First-principles data

1. CuCNS in P63mc, -4.5% uniaxial strain along [11-20]: GLLB-SC computed minimum direct band gap 4.036 eV [experiment: CuCNS (rhombohedral beta-CuCNS, R3m): smallest direct gap = 3.84 eV (film, UV-vis absorption)]
2. BaNi3O4 (barium nickel oxide) in Cmmm: DFT-r2SCAN (remark: not the ground state) average volume per atom 14.6 Å³ per atom
3. intermetallic Rh2RuAl4 in R3m, under biaxial strain of -1% in the (0001) plane: r²SCAN+rVV10 (remark: doubtful: the average over energy may be far from the value at the Fermi level itself, and can even change the other way) density of states within about 0.2 eV of the Fermi energy 0.538 states/eV per atom
4. intermetallic Nb2NiBi in P2_1/m, +1% biaxial strain in (010), no Poisson relaxation: DFT-HSE06 density of states within about 0.2 eV of the Fermi energy 0.536 states/eV per atom, E_strained − E_unstrained 3.222 meV/atom, mean in-plane stress σ∥ (positive = tensile) 2.732 GPa